How well do first-principles methods describe PaIr3 (Pm-3m)?

Lattice constant a
- calculated, r2SCAN: 4.063 Å
- measured: 4.047 Å (X-ray powder diffraction)

Volume
- calculated, r2SCAN+SOC: 16.78 Å³/atom
- calculated, optB86b-vdW: 16.87 Å³/atom
- calculated, PBE: 17.02 Å³/atom
- calculated, r2SCAN: 16.77 Å³/atom
- calculated, r2SCAN+rVV10: 16.6 Å³/atom
- calculated, PET-MAD-S 1.6 (machine-learned potential): 17.03 Å³/atom
- calculated, PBEsol: 16.45 Å³/atom
- measured: 16.57 Å³/atom (diffraction)